Simulation summary

## SnCd6S3Se4 (space group R3m)
PET-OMAD-S (machine-learned potential) results
isotropic shear modulus μ (Hill approximation): 29.03 GPa
E_VRH: 76.43 GPa
c11: 106.6 GPa
c12: 49.01 GPa
c13: 53.34 GPa
c33: 99.11 GPa

## tetragonal Ga5NiLa (space group P4/mmm, tetragonal)
PBEsol results
volume per atom: 18.2 Å3/atom

## monoclinic Lu2Si2O7 (space group C2/m, monoclinic), under 3 GPa pressure
HSE06 results
length of lattice vector a: 6.735 Å
unit cell dimension b: 8.796 Å
lattice constant c: 4.700 Å
crystal density: 6.316 g cm⁻³
average nearest-neighbor distance: 1.724 Å
minimum first-shell distance around Lu: 2.190 Å
experiment: Lu2Si2O7 (C2/m): a = 6.762, b = 8.835, c = 4.711 Å (293 K, X-ray diffraction, on the paper's own axes); Lu2Si2O7 (thortveitite type, monoclinic, C2/m) at ambient pressure: density = 6.23 g/cm³

## tetragonal Be3Hg2S4Se (space group I-4m2, tetragonal)
r2SCAN results
computed bandgap: 1.71 eV

## hexagonal Cu3Co2Ti3 (space group P-62m, hexagonal)
MACE-MPA-0 (machine-learned potential) results
isotropic shear modulus μ (Hill approximation): 51.77 GPa
E_VRH: 136.8 GPa
c11: 212.9 GPa
c12: 93.35 GPa
c13: 96.97 GPa
c33: 160.1 GPa

## hexagonal LuI3 (space group P63/m, hexagonal), under +3.6% shear between [0001] and [11-20]
HSE06+D3 results
computed bandgap: 3.34 eV
experiment: unstrained LuI3 (R-3): band gap = 4.2 eV

## monoclinic AgCr3Se8 (space group C2/m, monoclinic)
LDA results
density of electronic states g(E) within roughly 0.4 eV on either side of the Fermi level: 0.425 states/eV per atom
DOS spin polarization near E_F: 32.98 %
largest atomic spin magnetic moment: 2.887 μ_B

## monoclinic MgSrSCl2 (space group P2/m, monoclinic)
rev-vdW-DF2 results
computed bandgap: 2.90 eV